First-principles data

Q: What does r²SCANh give for Cu16Si8PoSe16S7 [Pm]?
A: The energy of formation is -0.42 eV per atom.

Task: estimate the DFT-HSE06 result for Gd7Ni8AlO16 [P-1].
Answer: energy of formation -2.39 eV per atom

Q: What does DFT-r2SCAN give for the (210) facet of InCo2Zr2 [P4/mbm]?
A: The surface energy is 1.95 J/m².

Q: What does RPBE give for the (110) facet of tetragonal tungsten disilicide [I4/mmm]?
A: The adsorption energy of H by RPBE is -0.28 eV, the adsorption energy of OH by RPBE is -0.50 eV and the adsorption energy of H less that of OH by RPBE is 0.22 eV.

Q: What does the study of a defect (r²SCAN, against HSE06's band edges) give for a substitutional Bi impurity at the Se site in In2Cu2SeS3 [C2]?
A: The defect's formation energy in mid-gap, under the growth that favours it is 1.36 eV and the defect's formation energy in mid-gap on its cheapest site, under the growth that favours it is 1.36 eV.

Task: estimate the r²SCAN+U result for α-Sr2CuB2O6.
Answer: volume 12.3 Å³ per atom
When it is measured, the volume is 12.26 Å³/atom (diffraction).

Q: What does RPBE give for the (10-10) surface of Zr5CuSb3 [P63/mcm] (slab: large)?
A: The adsorption energy of O by RPBE is -2.53 eV.

Q: What does r²SCAN+D4 give for the (001) facet of Ge3AsTe6 [P21/m]?
A: The work function is 4.70 eV.

Q: What does DFT-r2SCAN give for Rh2KAs2 [I4/mmm]?
A: The volume is 21.4 Å³ per atom.

Q: What does r²SCAN+D4 give for TiTeSe [P3m1]?
A: The barrier to sliding is 2.30 meV/Å² and the barrier to sliding, at the harder gap if there are two is 2.30 meV/Å².

Q: What does r²SCAN+rVV10 give for dicesium trisulfide (Cs2S3) [Cmc21]?
A: The density is 3.60 g/cm³, the energy above competing phases is -39 meV/atom and the cohesive energy is 3.16 eV/atom.
Experiment gives Cs2S3 (Cmc21) a density of 3.47 g/cm³.

Task: estimate the DFT-r2SCAN result for HgMgSeS [R3m].
Answer: density 5.36 g/cm³, energy above competing phases 78 meV/atom and cohesive energy 2.81 eV/atom

Q: What does r²SCAN+rVV10 give for Ta2Zn3O8 [C2/c]?
A: The density-of-states mass of the electrons is 0.84 mₑ, the density-of-states mass of the holes is 10.46 mₑ, the electrons' least distance to the next band, among the states near their edge is 0.06 eV, the electron mass in the lightest direction is 0.53 mₑ, the electron mass in the heaviest direction is 1.64 mₑ and the distance from the electrons' edge to the other spin's is 0.00 eV.

Q: What does r²SCAN+rVV10 give for the (100) surface of Ba2SnTe3 [Pnma]?
A: The surface energy is 0.43 J/m².

Task: estimate the HSE06+D3 result for chalcopyrite lithium indium diselenide [I-42d].
Answer: net moment 0.00 μB per atom

Q: What does DFT-HSE06 give for κ-sodium disilicate?
A: The calculated band gap is 6.37 eV.